Computed values

wurtzite magnesium selenide by PBEsol => volume 26.1 Å³/atom
rutile stannic oxide, at 4 gigapascals by PBE => volume 12.6 Å³/atom; vs lab value: SnO2 (P42/mnm) at ambient pressure: volume 11.92 Å³/atom (diffraction)
Sc4InN5 in Immm, orthorhombic, (010) plane strained biaxially by +0.8% by PET-MAD-S 1.6 (machine-learned potential) => volume 11.7 Å³/atom
CaNi2GaSi in I4mm, tetragonal by PET-OMat-S (machine-learned potential) => volume 16.2 Å³/atom
CsAlSiO4 in C2, monoclinic by SevenNet-l3i5 (machine-learned potential) => volume 17.0 Å³/atom; vs lab value: CsAlSiO4 (Pna21): volume 16.22 Å³/atom (diffraction)
Sr2MnN2F2 in I4/mmm, tetragonal, at 10 gigapascals by PBEsol => volume 12.7 Å³/atom
LiZrPt2 in Fm-3m, cubic, at 2 gigapascals by PBEsol => volume 15.8 Å³/atom
TaNbMo3Mn in R3m, rhombohedral by MACE-MPA-0 (machine-learned potential) => volume 15.9 Å³/atom
Ta2NbN3 in Cm, monoclinic by MACE-MPA-0 (machine-learned potential) => volume 10.9 Å³/atom
Si3C2Ge in P3m1, at 6 GPa by GFN1-xTB (tight binding) => volume 14.3 Å³/atom
PbSrTi2O6 in P4mm, tetragonal, uniaxial [110] strain of -3% by PBE => volume 13.3 Å³/atom
KCr3F10 in Fdd2 by PBE+U => volume 14.6 Å³/atom